Computed values

Task: estimate the vdW-DF3-opt2 result for CaBiAsO6 in P312.
Answer: average electron effective mass 0.41 m_0

Task: estimate the HISS result for C$_4$H$_{12}$Ge in Pnma, no. 62 (in the C$_4$H$_{12}$Si lattice).
Answer: average electron effective mass 0.56 m_0

Q: What does rVV10 give for CH$_7$P$_7$Se$_4$ in Pc, no. 7?
A: The average electron effective mass is 2.08 m_0.

Task: estimate the r2SCAN+rVV10 result for Pb$_4$S$_{13}$Sb$_6$ in P1, no. 1.
Answer: average electron effective mass 0.37 m_0

Task: estimate the GGA-PBEsol result for barium zirconium titanium oxide (Ba$_4$Zr$_3$TiO$_{12}$) in P4/mmm, no. 123 (P = 8 GPa).
Answer: average electron effective mass 0.67 m_0

Q: What does GGA-PBEsol give for a sheet of Pb$_2$SeTe (remark: doubtful)?
A: The average electron effective mass is 0.16 m_0.

Task: estimate the GGA-PBEsol result for O$_7$Sb$_2$Zn$_2$ in C2/m, no. 12 (+1.2% [001] uniaxial strain).
Answer: average electron effective mass 0.26 m_0

Task: estimate the BLYP result for AlBInP$_3$ in Imm2, no. 44 (remark: doubtful).
Answer: average electron effective mass 0.40 m_0

Q: What does HSE give for MgAl2O4 in R3m (-3.6% uniaxial strain along [11-20])?
A: The average electron effective mass is 0.43 m_0.

Q: What does HISS give for CGa$_2$S in P$\bar{4}$m2, no. 115?
A: The average electron effective mass is 0.26 m_0.

Task: estimate the BEEF-vdW result for Cu2O in Pn-3m (+4.5% shear strain between [110] and [001]).
Answer: average electron effective mass 0.91 m_0
Experimentally, unstrained Cu2O (cuprite, Pn-3m) has an electron mass of 0.98 m_e (cyclotron resonance).

Q: What does GGA-PBEsol give for Be$_2$S$_5$Se$_2$Zn$_5$ in R3m, no. 160?
A: The average electron effective mass is 0.19 m_0.

Q: What does rev-vdW-DF2 give for GeSb4S7 in P-3m1 (+1.5% biaxial strain in the (0001) plane) (remark: doubtful: the gap is so narrow that the bands may be inverted)?
A: The average electron effective mass is 0.20 m_0.

Task: estimate the TASK result for strontium oxide (SrO) in Pm$\bar{3}$m, no. 221.
Answer: average electron effective mass 0.54 m_0
In experiments on SrO (Fm-3m), the electron mass is 0.77 m_e (polaron, Hall mobility).

Q: What does DFT-LDA give for ClCsF$_6$ in R$\bar{3}$, no. 148?
A: The average electron effective mass is 2.33 m_0.

Task: estimate the GGA-PBEsol result for copper cadmium aluminum selenide (CuCdAlSe$_3$) in Cm, no. 8 (remark: doubtful: the gap is so narrow that the bands may be inverted).
Answer: average electron effective mass 0.06 m_0

Task: estimate the GGA-PBEsol result for Al$_4$BaCaSe$_4$Te$_4$ in C222, no. 21 (+0.75% [010] uniaxial strain).
Answer: average electron effective mass 0.39 m_0

Task: estimate the GGA-PBEsol result for strontium lanthanum indium oxide (SrLaInO$_4$) in I4mm, no. 107.
Answer: average electron effective mass 0.73 m_0

Q: What does HSE give for AlB$_3$N$_4$ in Cm, no. 8?
A: The average electron effective mass is 0.65 m_0.

Task: estimate the vdW-DF2 result for MgRbCsI4 in Cmmm, no. 65.
Answer: average electron effective mass 0.41 m_0

Q: What does r2SCAN+D4 give for C$_{15}$H$_{30}$InN$_3$O$_3$S$_3$ in P$\bar{1}$, no. 2 (remark: doubtful)?
A: The average electron effective mass is 5.89 m_0.

Q: What does GGA-PBEsol give for Ag$_4$B$_2$GaS$_8$Sc in C2, no. 5 (remark: doubtful)?
A: The average electron effective mass is 0.24 m_0.

Q: What does GGA-PBEsol give for BaCdGeS$_4$ in P2$_1$/m, no. 11?
A: The average electron effective mass is 0.54 m_0.

Q: What does GGA-PBEsol give for MgSe$_4$TeZn$_4$ in R3m, no. 160 (in the CdZn$_4$Se$_4$Te lattice) (remark: doubtful: the gap is so narrow that the bands may be inverted)?
A: The average electron effective mass is 0.09 m_0.